Calculations on a nitrogen substitutional on oxygen (N_O) (next to 5 Mg and 1 Zn) in Mg5 O6 Zn1 (space group C2/m, No. 12) (N doping level: 16.7%) with PBE+D3 (remark: doubtful: the moment doesn't fit the electron count, so bands are partly filled on this k-mesh) yield a total spin magnetic moment of the cell of 0.778 μ_B and a largest on-site spin moment of 0.463 μ_B. With PBE+D3(BJ), we obtain for a two-dimensional crystal of β-MoTe2 (2-layer stack) a vacuum work function of 4.4 eV. In the lab, MoTe2 (1T' (monoclinic), P21/m) shows a work function of 4.5 eV (film, UPS). With r²SCAN, we obtain for the (11-20) surface of θ-TaN (space group P-6m2) (5.9 Å film) a vacuum work function of 4.5 eV. Experiment gives TaN (phase not stated) a work function of 4.3 eV (film, approximate, gate metal). With PBE, we obtain for Al1 N3 Sr3 (space group P63/m, No. 176) a volume per atom of 20 Å^3/atom.